Calculated properties

PBEsol+U+V predicts that MgVO$_3$ in I4$_1$/amd, tetragonal (element: V) has a mean U by linear response of 5.95 eV, a mean V to the ligands by linear response of 1.29 eV and a d share of the valence-band top by PBEsol+U+V of 54 %.

r2SCAN gives CaHfF$_6$ in P3, trigonal a density of 3.50 g/cm³ and a cohesive energy of 5.79 eV/atom.

PBE predicts that InOBr in Pmmn, orthorhombic has a formation energy of -1.25 eV per atom.

r2SCAN predicts that RbMoReAs2 in P-6m2 has a computed band gap of 0.18 eV.

r²SCAN+rVV10 predicts that Tl$_5$InTe$_4$ in P4/nbm, tetragonal has a volume of 39.2 Å³ per atom.

HSE06 predicts that ZnAl2Te4 in I-4 has a computed least direct gap of 2.53 eV.

r²SCAN+rVV10 predicts that InGaSe2 in Pm has a magnetic moment of 0.00 μB per atom.

a test of r²SCAN+U's magnetic order (no splitting calculated) gives Li$_3$Mn$_2$O$_5$ in C2/m, monoclinic a mean altermagnetic splitting in HSE06 of 0.000 eV.

r2SCAN predicts that defect stannite HgIn$_2$Te$_4$ has a density of 6.19 g/cm³, an energy above competing phases of -23 meV/atom and a cohesive energy of 2.46 eV/atom. In the lab, HgIn2Te4 (defect chalcopyrite, I-4) shows a density of 6.3 g/cm³ (structure assignment uncertain).

HSE06 gives K$_3$NaO$_2$ in P4$_2$/mcm, tetragonal a computed band gap of 3.04 eV.

r²SCAN+rVV10 predicts that Cs$_2$CuAuSe$_6$ in C2, monoclinic has a magnetic moment of 0.00 μB per atom.

r2SCAN predicts that Li$_2$Cu$_5$S$_5$ in P3m1, trigonal has a formation energy of -0.50 eV per atom.

PBEsol predicts that α-Fe$_2$O$_3$ in R$\bar{3}$c, rhombohedral has a width W of the frontier d bands of 3.52 eV, a strongest hopping in the frontier d bands of 0.411 eV and a spread of the frontier d orbitals' levels of 1.43 eV.

r²SCAN+rVV10 gives Cr$_2$VS$_3$ in P6$_3$/mcm, hexagonal a spin polarisation of a current along its best direction of 0.0 %, a largest altermagnetic splitting of 0.26 eV, a mean altermagnetic splitting of 0.037 eV and a lead of the best altermagnetic order over the best other of 22.7 meV per magnetic atom.

the free ion's multiplets predicts that SmZrF$_7$ in P2$_1$, monoclinic has a free f ion's effective moment at 300 K of 1.6 μB.

optB86b-vdW predicts that TlLuF4 in Pmc21 has a formation energy of -3.33 eV per atom.

PBE predicts that YBO$_3$ in R$\bar{3}$c, rhombohedral has a formation energy of -3.10 eV per atom.

HSE06 predicts that KBaFeH$_7$ in P$\bar{4}$2$_1$m, tetragonal has a computed least direct gap of 3.68 eV.

r²SCAN+rVV10 gives Mg$_6$O$_6$S in P2, monoclinic a computed least direct gap of 2.58 eV.

a fit to the RPA's screening (on r²SCAN's bands) gives Hg2BrCl in I4mm an inverse range of the screening of 1.21 Å⁻¹.

PBE predicts that Y$_2$Ir$_5$B$_2$ in R$\bar{3}$m, rhombohedral has a volume of 15.2 Å³ per atom.

r2SCAN gives AlSbO$_4$ in P2$_1$2$_1$2, orthorhombic a formation energy of -2.28 eV per atom.

r2SCAN predicts that Mn3Co6Ge2Si in Immm has a largest atomic moment of 3.16 μB, a magnetisation of 1.29 T, a size of the spin polarisation at Fermi level of 92 % and a lead of parallel spins over the best other order of 119 meV per magnetic atom.

r2SCAN gives Na$_2$BaCu$_2$As$_2$ in Pm, monoclinic a density of 4.15 g/cm³, an energy above competing phases of 97 meV/atom and a cohesive energy of 3.09 eV/atom.

r2SCAN predicts that RhIrSb$_2$ in P2$_1$/m, monoclinic (without spin polarization) has a volume of 18.8 Å³ per atom.

r²SCAN+rVV10 gives LiInTeSe in I2$_1$2$_1$2$_1$, orthorhombic a formation energy of -0.88 eV per atom.

PBE0 gives Rb2HgBeF6 in Fm-3m a computed least direct gap of 5.38 eV, a density of 5.85 g/cm³ and an energy above competing phases of 178 meV/atom.

r2SCAN gives CoFeCr$_4$S$_8$ in F$\bar{4}$3m, cubic a magnetic moment of 0.36 μB per atom.

PBE gives TiTa in Pm$\bar{3}$m, cubic a shear modulus of 22 GPa and a Young's modulus of 62 GPa.

r²SCAN+rVV10 predicts that Mg$_5$SeS$_4$ in R$\bar{3}$m, rhombohedral has a magnetic moment of 0.00 μB per atom.

r²SCAN0 predicts that Cs2HfF6 in P-3m1 has a volume of 19.4 Å³ per atom. As measured, Cs2HfF6 (P-3m1) has a volume of 19.65 Å³/atom (diffraction).

PBE predicts that CaMgZn in Pnma, orthorhombic has a formation energy of -0.21 eV per atom.